Calculated properties

manganese arsenide (space group F$\bar{4}$3m) | DFT (r2SCAN) | largest atomic moment 3.93 μB | magnetisation 1.00 T | size of the spin polarisation at Fermi level 100 % | lead of parallel spins over the best other order 65 meV per magnetic atom; vs expt.: MnAs (NiAs type, P63/mmc): ordered moment 2.7 μB (powder, for Mn, 293 K, magnetic form factor extrapolated to zero scattering vector, neutron diffraction); MnAs (P63/mmc): saturation magnetisation 0.84 T (293 K)
MnGe (space group P213) | DFT (r2SCAN) | largest atomic moment 3.19 μB | magnetisation 0.00 T | size of the spin polarisation at Fermi level 0.0 % | lead of parallel spins over the best other order -19 meV per magnetic atom; vs expt.: ordered moment 1.81 μB (for Mn, in a model of a helix of constant moment, at 1.8 K, by neutron diffraction, on a powder), saturation moment per atom 0.95 μB (B20, in a saturating field, 5 K, approximate; field-induced technical saturation above about 13 T, helimagnet, magnetization curves)
MnCoLaO$_6$ (space group P312) | DFT (r2SCAN) (remark: the magnetic order is undecided) | largest atomic moment 2.28 μB | magnetisation 0.11 T | lead of parallel spins over the best other order -187.8 meV per magnetic atom
MnCr2Cl6 (space group P42/mmc) | r²SCAN+U (remark: the magnetic order is undecided) | largest atomic moment 4.42 μB | magnetisation 0.13 T | lead of parallel spins over the best other order -3 meV per magnetic atom
BeCo$_4$Mn$_2$Si (space group P4/mmm) | DFT (r2SCAN) | largest atomic moment 2.75 μB | magnetisation 1.15 T | size of the spin polarisation at Fermi level 59 % | lead of parallel spins over the best other order 110 meV per magnetic atom
FeMn$_3$Sr$_2$As$_4$ (space group P3m1) | DFT (PBE) | largest atomic moment 3.49 μB | magnetisation 0.05 T | size of the spin polarisation at Fermi level 29 % | lead of parallel spins over the best other order -207 meV per magnetic atom
potassium hexachloromanganate(IV) (space group Fm$\bar{3}$m) | r²SCAN+U | largest atomic moment 3.16 μB | magnetisation 0.00 T | lead of parallel spins over the best other order -4 meV per magnetic atom
Heusler MnCo$_2$Si | DFT (r2SCAN) | largest atomic moment 3.08 μB | magnetisation 1.34 T | size of the spin polarisation at Fermi level 100 % | lead of parallel spins over the best other order 182 meV per magnetic atom; vs expt.: ordered moment 3.57 μB (Heusler, for Mn), saturation magnetisation 1.282 T (bulk)